r2SCAN+rVV10 run on ZrPdSn(331) surface (space group No. 216) (remark: may be polar) finished: surface formation energy = 2.1 J m-2
DFT-HSE06 run on rock-salt zinc monoxide (space group No. 225) finished: volume per atom = 10 Å³ per atom; vs experimental value: ZnO (P63mc): volume 11.90 Å³/atom (298 K, diffraction)
r2SCAN+rVV10 run on MgAuGa(10-11) surface (space group No. 189) finished: surface formation energy = 1.0 J m-2
r2SCAN+rVV10 run on CNSOF5 (space group No. 62) finished: ρ = 2.44 g cm⁻³, E_hull (compound itself excluded from the hull) = 415 meV per atom, energy of cohesion = 3.73 eV atom⁻¹
DFT-r2SCAN run on ordered Li2Mg0.5Hg0.5(01-11) surface (space group No. 164) finished: surface formation energy = 0.6 J m-2
DFT-r2SCAN run on Sc6TcPd5 (space group Cmmm), (021) surface finished: surface formation energy = 1.6 J m-2
DFT-r2SCAN run on AcCdIn2 (space group No. 62) finished: volume per atom = 29 Å³ per atom
DFT-r2SCAN run on AlSiO3 (space group No. 162) finished: formation enthalpy = -2.9 eV atom⁻¹
DFT-r2SCAN run on MgCu2-type ZrW2(311) surface finished: work function = 3.9 eV
DFT-r2SCAN run on Mg2IrGa (space group No. 225), neutral magnesium-site vacancy (V_Mg) finished: vacancy-induced change in total magnetic moment = 0.00 μB
DFT-r2SCAN run on Ca2Fe7O11 (space group C2/m) finished: ρ = 5.13 g cm⁻³, E_hull (compound itself excluded from the hull) = 30 meV per atom, energy of cohesion = 5.32 eV atom⁻¹
harmonic phonons (r2SCAN, with PBEsol+U's Born charges) run on CuZn3Ni36O40 (space group No. 2) finished: r2SCAN wavenumber of the lowest Γ-point optical phonon (negative when imaginary) = 84 cm-1, r2SCAN wavenumber of the highest optical mode at Γ excluding the non-analytical term = 531 cm-1, r2SCAN frequency of the softest cell-doubling mode (imaginary shown as negative) = 37 cm-1, wavenumber of the largest imaginary mode at the r²SCAN level (written as negative, 0 if absent) = 0 cm-1, r²SCAN maximum phonon frequency ω_max = 570 cm-1, r²SCAN mean phonon frequency = 311 cm-1
r2SCAN+rVV10 run on CdBe4Te5 (space group I-4), (312) surface finished: surface formation energy = 0.5 J m-2
r2SCAN+rVV10 run on lithium selenoindate (LiInSe2) (space group No. 33), (100) slab finished: surface formation energy = 0.6 J m-2
DFT-HSE06 run on MgHgSi2As4 (space group No. 82) finished: calculated E_g (direct) = 1.49 eV, calculated E_g (with SOC) = 1.42 eV
DFT-r2SCAN run on Na2AuAs (space group No. 63) finished: ρ = 5.92 g cm⁻³, E_hull (compound itself excluded from the hull) = -77 meV per atom, energy of cohesion = 2.70 eV atom⁻¹
DFT-r2SCAN run on Ca2In(100) surface (space group No. 62) (remark: on the first side of (100), with the saddle 0.80 eV below the gas) finished: DFT-r2SCAN reaction barrier for H2O dissociation starting from the free molecule and clean surface = 0.00 eV
DFT-r2SCAN run on Fe13Zn3 (space group No. 221) finished: ρ = 7.98 g cm⁻³, E_hull (compound itself excluded from the hull) = 30 meV per atom, energy of cohesion = 4.04 eV atom⁻¹, DOS at the Fermi level = 0.42 per eV per atom
DFT-r2SCAN run on Cs24Cr7O24(AsO4) (space group No. 1) finished: shear modulus μ = 13 GPa, elastic modulus = 34 GPa
r2SCAN+rVV10 run on ordered Hf0.5Zr0.5Os(331) surface (space group No. 225) finished: work function = 4.0 eV
RPBE run on Pd4Au3Zn(114) surface (space group No. 139) finished: E_ad of H using RPBE = -0.28 eV
DFT-r2SCAN run on Pd6B (space group No. 15) finished: shear modulus μ = 42 GPa, elastic modulus = 116 GPa
DFT-r2SCAN run on CaZr3N4 (space group Pm-3m) finished: ρ = 6.19 g cm⁻³, E_hull (compound itself excluded from the hull) = 63 meV per atom, energy of cohesion = 6.59 eV atom⁻¹, DOS at the Fermi level = 0.20 per eV per atom
r2SCAN+rVV10 run on CdHfCl6 (space group No. 163) finished: magnetic moment = 0.0 Bohr magnetons per atom